At the PET-MAD-S 1.6+D3(BJ) (machine-learned potential) level, AlN₈ScY₆ (space group C2/m, no. 12) (-1% biaxial strain in the (001) plane) shows a cell volume per atom of 13.2 Å3/atom. According to DFT (PBEsol), Si₄Ti₃V (space group Pm, no. 6) (at 20 GPa) has a cell volume per atom of 12.7 Å3/atom. According to DFT (LDA), Cl₂CoF₂Mn (space group Cmmm, no. 65) has a cell volume per atom of 14.3 Å3/atom. At the MACE-MPA-0 (machine-learned potential) level, NbO₄Ru (space group Cmmm, no. 65) (+1.2% biaxial strain in the (001) plane) shows a cell volume per atom of 11.8 Å3/atom. According to PET-MAD-S 1.6 (machine-learned potential), Ge₇Pb₃ (space group Cm, no. 8) has a cell volume per atom of 28.1 Å3/atom. At the DFT (r2SCAN) level, As₂GaSn (space group R-3m, no. 166) (at 7.5 GPa) shows a cell volume per atom of 19.6 Å3/atom. According to PBEsol+U, Pb2ZrTiO6 (space group Pmm2) (started as Pm) has a cell volume per atom of 13.6 Å3/atom. At the DFT (r2SCAN) level, PdPt2Co3O6 (space group C2/m) shows a cell volume per atom of 10.3 Å3/atom. At the DFT (PBE) level, NbO₇ScY₂ (space group Cm, no. 8) (-2.4% biaxial strain in the (010) plane) shows a cell volume per atom of 15.8 Å3/atom. According to PET-MAD-S 1.6 (machine-learned potential), AlNb₆Sb (space group Pm-3, no. 200) (+1% uniaxial strain along [111]) has a cell volume per atom of 18.2 Å3/atom. According to DFT (PBE), AsMg₃P (space group Cmme, no. 67) (-1% biaxial strain in the (100) plane) has a cell volume per atom of 22.5 Å3/atom. At the vdW-DF-cx level, AuPd (space group R-3m, no. 166) shows a cell volume per atom of 16.0 Å3/atom. According to DFT (PBE), CrGe₂Si₂W (space group Amm2, no. 38) (+2% biaxial strain in the (100) plane) has a cell volume per atom of 14.3 Å3/atom. According to PET-MAD-S 1.6+D3(BJ) (machine-learned potential), calcium dihydride (space group P4₂/nmc, no. 137) (at 16 GPa) has a cell volume per atom of 10.1 Å3/atom. Measurements on CaH2 (Pnma) at ambient pressure find a volume of 12.23 Å³/atom (293 K, diffraction). At the CHGNet 0.3.0 (machine-learned potential) level, calcite-type ScBO3 (space group R-3c) shows a cell volume per atom of 10.3 Å3/atom. In the lab, it shows a volume of 9.93 Å³/atom (diffraction). According to DFT (PBE), CdHgS₄Zn₂ (space group Cm, no. 8) (-3.6% biaxial strain in the (010) plane) has a cell volume per atom of 22.5 Å3/atom. According to SevenNet-0 (machine-learned potential), Al₄Mn₂NiZn (space group Pmmm, no. 47) has a cell volume per atom of 13.5 Å3/atom. According to DFT (LDA), GaMg₂Ni₃ (space group R-3m, no. 166) (+1.5% uniaxial strain along [1-100]) has a cell volume per atom of 13.1 Å3/atom. At the PET-OMat-S (machine-learned potential) level, N₃V₂Zr (space group P-3m1, no. 164) shows a cell volume per atom of 9.9 Å3/atom. At the DFT (PBEsol) level, FLi₂N (space group P-6m2, no. 187) shows a cell volume per atom of 8.8 Å3/atom. According to PBE+U, GeO₆Si₂ (space group C222, no. 21) has a cell volume per atom of 14.9 Å3/atom. At the PET-MAD-S 1.6 (machine-learned potential) level, FGa₂Sb (space group R-3m, no. 166) shows a cell volume per atom of 18.3 Å3/atom. At the DFT (PBE) level, Ge₃PbRu₄ (space group R3, no. 146) shows a cell volume per atom of 16.1 Å3/atom. According to rigid-ion Morse (force field), rutile SnO2 (space group P42/mnm) (-3% biaxial strain in the (001) plane) has a cell volume per atom of 11.5 Å3/atom. In experiments on unstrained SnO2 (P42/mnm), the volume is 11.91 Å³/atom (diffraction).